Computed values

Measurements on undoped CaMoO4 (I41/a) find a band gap of 4.76 eV (single crystal, optical absorption edge). When Se replacing O (Se(O)) in scheelite-type CaMoO4 (I41/a) (sublattice concentration 1/16) is calculated with PBEsol, the calculated largest eigenvalue gap in the neighborhood of the Fermi level is 1.901 eV and the calculated energy gap between occupied and unoccupied states is 1.901 eV.
We ran r2SCAN on the (001) surface of RhPt2 (I41/amd) (t_film = 17.4 Å) and found that its average nearest-neighbor distance is 2.723 angstrom, its separation of the film's two opposite outermost atomic planes is 15.49 angstrom and its smallest interatomic separation is 2.710 angstrom.
We ran r2SCAN on InSbTe2 (R3m) and found that its E_f is -0.17 eV atom⁻¹.
When In replacing Mg (In(Mg)) (next to 6 Mg and 8 Y) in Mg3Y4Ga (P4/mmm) (sublattice concentration 1/12) is calculated with optB88-vdW (remark: doubtful: it includes the strain energy of another functional's geometry), the substitution energy E_sub is -1.10 eV.
When AgCuIn4 (Cccm) is calculated with HSE06, the DOS near EF (about ±0.4 eV) is 0.308 states/eV per atom.
We ran PBEsol on the (100) surface of Sc2MoGa5 (I4mm) (15.3 Å film) and found that its specific surface energy is 1.45 J m-2.
When Sb replacing Si (Sb(Si)) in LiGaSi2O6 clinopyroxene (C2/c) (sublattice concentration 1/8) is calculated with AM05, the cell spin magnetic moment is 1 μ_B and the largest single-site spin moment (m_max) is 0.224 μ_B.
We ran HSE06 on the (100) surface of Ca2SnO4 (Pbam) (t_film = 5.7 Å) and found that its specific surface energy is 1.68 J m-2.
When the (10-10) surface of AgAlS2 (R-3m) (t_film = 10.1 Å) is calculated with r²SCAN+D3(BJ), the valence band maximum below the vacuum level is 5.57 eV.
When Na2AgAsS4 (I-4) is calculated with SevenNet-l3i5 (machine-learned potential), the minimum optical phonon frequency ω_min at the Γ point (imaginary modes negative) is 35.30 1/cm.
We ran HISS on the (100) surface of TiCu4 (Pnma) (t_film = 4.5 Å) and found that its calculated band gap is 0.00 eV.
When BaCa4Zn (P4/mmm) is calculated with r2SCAN, the volume per atom is 39.6 A^3/atom.
We ran r2SCAN on Ge3Si2C (P3m1) and found that its calculated band gap is 0.00 eV.
When a neutral Pt vacancy (V(Pt)) (next to 4 Fe, 6 Ni and 2 Pt) in Fe2Pt3Ni3 (F222) (32-atom simulation cell) is calculated with r²SCAN+rVV10, the DOS near EF (about ±0.4 eV) is 0.566 states/eV per atom, the degree of spin polarisation around EF is -47.34 %, the cell spin magnetic moment is 40.4 μ_B and the largest single-site spin moment (m_max) is 3.428 μ_B.
We ran SG4 on a (001)-oriented slab of LaIr4Ge6 (slab thickness of about 9 Å, surface indexed in the ordered cell) and found that its workfunction is 4.59 eV.
We ran GAM on Na2H2Ni3P2O10 (P-1) and found that its largest single-site spin moment (m_max) is 1.571 μ_B.
We ran BEEF-vdW on the (100) surface of PtNi3Al4 (I4/mmm) (t_film = 8.2 Å) and found that its DOS near EF (about ±0.2 eV) is 0.441 states/eV per atom.
When the (100) surface of Pt8Al (I4/mmm) (t_film = 12.4 Å) is calculated with LDA, the workfunction is 5.26 eV.
We ran HSE06 on Ti6Ga2Se (Fm-3m) and found that its a-axis length is 8.588 angstrom, its density is 5.302 g/cm³, its average nearest-neighbor distance is 2.541 angstrom and its average nearest-neighbor distance around Ga (CN = 12) is 3.047 angstrom.
We ran revTPSS on Ba3As2O2Se6 (P-3m1) (remark: doubtful: it includes the strain energy of another functional's geometry) and found that its E_f is -1.34 eV atom⁻¹.
We ran HSE06 on In substituting for Zn (site 4 of 4) in Hg2Zn4STe5 (P1) (1 in 12) (remark: doubtful: it includes the strain energy of another functional's geometry) and found that its substitution energy E_sub is 1.13 eV.
We ran PET-OMat-S (machine-learned potential) on V3Ir5 (Amm2) and found that its volume per atom is 14.0 A^3/atom.
When the neutral S self-interstitial (S(i)) in SrCaY4S8 (R3m) (28-atom simulation cell) is calculated with HSE06, the largest atomic shift in the host crystal is 0.934 angstrom.
When a neutral Ga vacancy (V(Ga)) (site 1 of 2) in ScInGaN3 (P3m1) (36-atom simulation cell) is calculated with PBEsol, the calculated energy gap between occupied and unoccupied states is 0.000 eV.